Li6CdCl8 [Fm-3m] was studied in DFT-PBE (remark: doubtful: it includes the strain energy of another functional's geometry), where its energy of formation equals -1.7 eV/atom. Within DFT (LDA), Pt4Zn3Sn3 [P2/m] is found to have a density of states within about 0.2 eV of the Fermi level of 0.287 states/eV per atom. ordered W0.25Mo0.75S2 [Pmm2] (+2% biaxial strain in the (010) plane) was studied in PBE+D3(BJ), where its volume equals 18 Å³/atom. LiNb2O5 [Cmcm] (on the lattice of LiV2O5) was studied in DFT (LDA), where its density of states within about 0.4 eV of the Fermi level equals 0.236 states/eV per atom. Within SevenNet-0 (machine-learned potential), GaBNSb [R3m] is found to have an elastic constant C44 of 12.47 GPa, a Poisson's ratio (Hill average) of 0.350, a longitudinal speed of sound in a polycrystal of 3.510 km/s, a transverse speed of sound in a polycrystal of 1.685 km/s and an elastic Debye temperature of 223.3 K. Within PET-MAD-S 1.6 (machine-learned potential), In3AsSb2 [I-4m2] (remark: without LO-TO splitting) is found to have a top optical phonon of 196 cm-1. Within MACE-MPA-0 (machine-learned potential), RuCo3Ge2Si2 [Cm] (-3% biaxial strain in the (001) plane) is found to have a volume of 13 Å³/atom. CdSnO3 [R32] was studied in DFT-r2SCAN, where its calculated smallest direct gap equals 1.251 eV. In the lab, CdSnO3 (Pnma) shows a band gap of 3.0 eV (powder). Sn7C [P-43m] (-4.5% biaxial strain in the (001) plane) was studied in GFN1-xTB (tight binding), where its volume equals 28 Å³/atom. SnSiGe2O8 [P2/m] was studied in DFT (LDA), where its hole mass (harmonic mean over directions) equals 1.434 m_e. 1T-TiS2 (+1% biaxial strain in the (0001) plane) was studied in rev-vdW-DF2, where its lowest optical phonon at the zone centre (negative if imaginary) equals 147.7 cm⁻¹. Within DFT-PBE, Ba2Mn2Sb3Bi [Immm] (+3% biaxial strain in the (001) plane, other dimensions held) is found to have a largest spin moment on one atom of 3.867 μB, an energy relative to the unstrained cell of 15.35 meV/atom and a mean in-plane stress, positive in tension of 2.500 GPa. LaZn2 [P6/mmm] was studied in DFT-PBEsol, where its lowest optical phonon at the zone centre (negative if imaginary) equals 119.4 cm⁻¹. Within GFN1-xTB (tight binding), Ga5Al2SbAs6 [R3m] is found to have an elastic constant C44 of 21.89 GPa, a Poisson's ratio (Hill average) of 0.343, a Vickers hardness (empirical estimate) of 3.132 GPa, a longitudinal speed of sound in a polycrystal of 4.245 km/s, a transverse speed of sound in a polycrystal of 2.077 km/s and an elastic Debye temperature of 240.7 K. ordered Cd0.5Hg0.5Br2 [P-4m2] (+2% biaxial strain in the (001) plane, other dimensions held) was studied in PBE+D3(BJ), where its energy relative to the unstrained cell equals 2.425 meV/atom and its mean in-plane stress, positive in tension equals 0.672 GPa. Within MACE-MPA-0 (machine-learned potential), β-Y2Si2O7 (+0.8% uniaxial strain along [001]) is found to have a volume of 13 Å³/atom. When unstrained Y2Si2O7 (C2/m) is measured, the volume is 12.92 Å³/atom (280 K, diffraction). MoSTe [Cm] (+4.5% uniaxial strain along [001], other dimensions held) was studied in GW (G0W0 from PBEsol), where its calculated band gap equals 0.8 eV. NaCl-type YAs was studied in PW91 (remark: without LO-TO splitting), where its top optical phonon equals 178 cm-1. Hf4WSi5 [R-3m] (at 12 GPa) was studied in DFT-PBEsol, where its volume equals 17 Å³/atom. Sr2CoWS6 [Fm-3m] (at 4 GPa) was studied in DFT (LDA), where its largest spin moment on one atom equals 0.789 μB. TiSi2C3 [P3m1] (-2.25% biaxial strain in the (0001) plane, other dimensions held) was studied in DFT-PBEsol (remark: doubtful), where its hole mass (harmonic mean over directions) equals 0.768 m_e. Within PET-OMAD-S (machine-learned potential), marcasite-type RuP2 [Pnnm] is found to have a volume of 14 Å³/atom. In experiments on it, the volume is 14.42 Å³/atom (diffraction). MgAl2 [Cmcm] was studied in PET-OMat-S (machine-learned potential), where its energy relative to the I4/mmm order equals 3.997 meV/atom. Within DFT-PBE, Zr2Fe3Ge [P63/mmc] (+3% uniaxial strain along [0001]) is found to have a volume of 15 Å³/atom.